Compound  Space group  experiment  Theory  E_f [eV per atom]
YPtGe  Imm2  -  r2SCAN  -1.21
LiBeSbO₄  Imma  -  r2SCAN  -2.00
C14 Laves phase Li2Ca  P63/mmc  formation enthalpy -8.1 kJ/mol (by solution calorimetry)  r2SCAN  -0.02
Li₃CaMnN₃  R3̄  -  r2SCAN  -0.81